Formula, Space group, Case, experiment, Theory, Remark, Result
CaV2O4, C2221, -, "CaV2O4 (Pnma): Curie-Weiss temperature = -418 K (from the magnetic susceptibility, on a single crystal); CaV2O4 (calcium ferrite type, Pnma): Néel temperature = 78 K (powder)", r²SCAN, -, Néel temperature 234 K; Curie–Weiss θ -45 K; largest spin-wave velocity 29 km s⁻¹; minimum spin-wave velocity 4.4 km s⁻¹
La2NiIr2, Immm, -, -, r²SCAN, -, η of the EFG at La 0.23
Sr8Mg2Au, C2/m, -, -, r²SCAN, -, electric field gradient (EFG) Vzz at magnesium nuclei -0.45 ×10²¹ V/m²; η of the EFG at Mg 0.15; magnitude of the Mg quadrupole coupling constant 2.15 MHz; max. NQR freq. (Mg) 0.642 MHz; electric field gradient (EFG) Vzz at gold nuclei -17.7 ×10²¹ V/m²; η of the EFG at Au 0.70
Ba2ZrTiO6, Fm-3m, "Eu_Ba center, growth conditions most conducive to defect formation", -, r2SCAN with HSE06 band edges, -, charge-state +2 formation energy (EF at the VB maximum) -1.41 eV; charge-state +1 formation energy (EF at the VB maximum) -1.48 eV; charge-state 0 formation energy (EF at the VB maximum) 0.54 eV
La2AuGa, P4/mmm, -, -, r²SCAN, -, electric field gradient (EFG) Vzz at gold nuclei 1.29 ×10²¹ V/m²; η of the EFG at Au 0.00
Ca2Au2Bi, P4/mbm, -, -, r2SCAN+rVV10, -, electric field gradient (EFG) Vzz at gold nuclei 19.2 ×10²¹ V/m²; η of the EFG at Au 0.78
Pd6AuSb, P4/mmm, -, -, r²SCAN, -, electric field gradient (EFG) Vzz at gold nuclei -0.77 ×10²¹ V/m²; η of the EFG at Au 0.00; magnitude of the Au quadrupole coupling constant 10.2 MHz; max. NQR freq. (Au) 5.12 MHz
mawbyite (PbFe2(AsO4)2(OH)2), -, at T = 300 K, -, r2SCAN+U, -, wavenumber below which modes carry 90% of the heat in a polycrystal with 100 nm grains 347 1/cm
C38H24Co2N6O10, P-1, -, -, r2SCAN+rVV10 shifted to the HSE06 gap, -, "E_onset (direct absorption, α = 10/μm) 4.38 eV"
K4ZnP2, R-3m, -, -, HSE06 + SOC, -, intrinsic Seebeck coefficient at 900 K -836 μV K⁻¹
Fe2PtGa, P4/mmm, -, -, r²SCAN, -, electric field gradient (EFG) Vzz at platinum nuclei -18.0 ×10²¹ V/m²; η of the EFG at Pt 0.00
Co3Ir, Pmm2, -, -, r²SCAN, -, electric field gradient (EFG) Vzz at iridium nuclei 4.47 ×10²¹ V/m²; η of the EFG at Ir 0.78; magnitude of the Ir quadrupole coupling constant 88.2 MHz; max. NQR freq. (Ir) 48.4 MHz
CaAg4Au4, I4/mmm, 197Au Mössbauer spectrum, -, r²SCAN, -, ΔEQ(Au) 0.79 mm/s; electric field gradient (EFG) Vzz at gold nuclei 6.93 ×10²¹ V/m²; η of the EFG at Au 0.71
Ca2RhIrN2, Pmmm, -, -, r²SCAN, -, electric field gradient (EFG) Vzz at iridium nuclei -58.8 ×10²¹ V/m²; η of the EFG at Ir 0.06; magnitude of the Ir quadrupole coupling constant 1161 MHz; max. NQR freq. (Ir) 581 MHz
Ca2Ir2Zn3, C2/m, 193Ir Mössbauer spectrum, -, r²SCAN, -, ΔEQ(Ir) 3.75 mm/s; electric field gradient (EFG) Vzz at iridium nuclei 23.3 ×10²¹ V/m²; η of the EFG at Ir 0.51
SrLa2Pt, R3m, -, -, r²SCAN, -, electric field gradient (EFG) Vzz at strontium nuclei 0.94 ×10²¹ V/m²; η of the EFG at Sr 0.00; magnitude of the Sr quadrupole coupling constant 6.97 MHz; max. NQR freq. (Sr) 1.16 MHz; electric field gradient (EFG) Vzz at platinum nuclei -4.62 ×10²¹ V/m²; η of the EFG at Pt 0.00
Cu3VO6, Cmc21, at T = 300 K, -, r²SCAN, -, lattice thermal conductivity κL in the a direction 2.1 W/m·K; κL along b 1.0 W/m·K; κL along c 3.6 W/m·K
LaPtSi, P213, -, -, r²SCAN, -, electric field gradient (EFG) Vzz at platinum nuclei 27.2 ×10²¹ V/m²; η of the EFG at Pt 0.00
NaC2O3N2H3, P21/m, -, -, r²SCAN, -, Na RMS displacement per axis at 0 K 0.070 Å; C RMS displacement per axis at 0 K 0.067 Å; O RMS displacement per axis at 0 K 0.072 Å; N RMS displacement per axis at 0 K 0.064 Å; H RMS displacement per axis at 0 K 0.135 Å
SrIrPtAl5, Imm2, 193Ir Mössbauer spectrum, -, r²SCAN, -, ΔEQ(Ir) -0.74 mm/s; electric field gradient (EFG) Vzz at iridium nuclei -4.58 ×10²¹ V/m²; η of the EFG at Ir 0.54
RbZnBe3F9, P-6c2, at 300 K, -, r²SCAN, -, 50% quantile of the κL-weighted phonon frequency distribution 49 1/cm
hafnium triselenide/BiITe heterobilayer, -, -, -, r2SCAN+rVV10 with HSE06 band edges, -, conduction band offset ΔEc (positive if lower in the bottom layer) 0.095 eV
BaPtAl3, I4mm, -, -, r²SCAN, -, electric field gradient (EFG) Vzz at platinum nuclei -3.92 ×10²¹ V/m²; η of the EFG at Pt 0.00
Ba2Sn, Pnma, holes, -, HSE06 + SOC, -, "(PF/τ)_max (300 K, abs(S) ≥ 100 μV/K) 3.7 ×10¹⁰ W/(m K² s); (PF/τ)_max (600 K, abs(S) ≥ 100 μV/K) 12 ×10¹⁰ W/(m K² s)"
C12H18, P-1, -, -, r2SCAN+rVV10 and r2SCAN, -, hole-polaron mass m_pol 2.0 mₑ
Ba3Si2As4, C2/c, -, -, HSE06 + SOC, -, Seebeck coefficient along the most conductive principal axis at 600 K without doping -937 μV K⁻¹; zero-doping Seebeck coefficient at 600 K in the second most conductive principal direction -732 μV K⁻¹; zero-doping Seebeck coefficient at 600 K in the third most conductive principal direction 158 μV K⁻¹; zero-doping Seebeck coefficient at 900 K in the third most conductive principal direction -49 μV K⁻¹
LaMn2Pt3, P6/mmm, -, -, r2SCAN + SOC, -, La orbital magnetic moment (spin quantization axis along c) -0.033 μB; Mn orbital magnetic moment (spin quantization axis along c) 0.005 μB; Pt orbital magnetic moment (spin quantization axis along c) 0.040 μB; m_orb(La) for M ∥ a -0.007 μB; m_orb(Mn) for M ∥ a 0.008 μB
CsFeBP3O11, Pnma, -, -, r2SCAN + SOC, -, magnetocrystalline anisotropy constant 0.0057 MJ/m³; magnetocrystalline anisotropy energy 0.0083 meV per magnetic atom
V5FeIr4, P4/mmm, -, -, r2SCAN + SOC, -, magnetocrystalline anisotropy constant 0.0030 MJ/m³; magnetocrystalline anisotropy energy 0.0013 meV per magnetic atom
β-B2O3, Cmc21, holes, -, HSE06 + SOC, -, maximum PF/τ at 300 K 26 ×10¹⁰ W/(m K² s); maximum PF/τ at 600 K 48 ×10¹⁰ W/(m K² s); maximum PF/τ at 900 K 56 ×10¹⁰ W/(m K² s)
Cmcm NbB(111) on R-3m GeSb2Te4(0001), -, -, -, r2SCAN+rVV10 with HSE06 band edges, this method failed a lab check: a barrier's change between two metals on one substrate, electron injection barrier -0.09 eV; hole injection barrier 0.22 eV
BaAu2GeS4, I222, -, -, r2SCAN+rVV10, -, "rms displacement of Ge along the a axis at 298 K 0.097 Å; RMS atomic displacement (Ge, b axis, 298 K) 0.113 Å; u_rms of Ge along c at 298 K 0.132 Å; rms displacement of S along the a axis at 298 K 0.125 Å; RMS atomic displacement (S, b axis, 298 K) 0.126 Å; u_rms of S along c at 298 K 0.142 Å"